InGaAlAs3 (No. 8) | PBEsol | volume 24 Å³ per atom
Ag2AuTlTiO4 (No. 111) | TPSS | volume 20 Å³ per atom
CaIn2GaAl (I-4m2) | r2SCAN | volume 24 Å³ per atom
spinel dizinc stannate | r2SCAN | volume 12 Å³ per atom
Cd7S4TeSe2 (No. 8) | SevenNet-l3i5 (machine-learned potential) | volume 29 Å³ per atom
La2Ag2O5 (No. 12) | HSE06 | volume 15 Å³ per atom
Pb2Ti3O8 (No. 12), biaxial ε_∥ = +1%, (010) plane | LDA | volume 13 Å³ per atom
Zr4AuGaN2 (No. 187) | HSE06 | volume 16 Å³ per atom
wurtz-stannite MgCu2SiS4, biaxial ε_∥ = +1%, (001) plane | LDA | volume 18 Å³ per atom [measured: unstrained MgCu2SiS4 (Pmn21): volume = 18.83 Å³/atom (293 K, diffraction)]
Cs2CaCd2Se4 (No. 12), biaxial ε_∥ = -3%, (010) plane | PBEsol | volume 30 Å³ per atom
CdZnHg2STe3 (Amm2), -1.6% biaxial strain in the (001) plane | r2SCAN | volume 31 Å³ per atom
ZrZnNi4 (No. 216), at 2.5 GPa | HSE06 | volume 12 Å³ per atom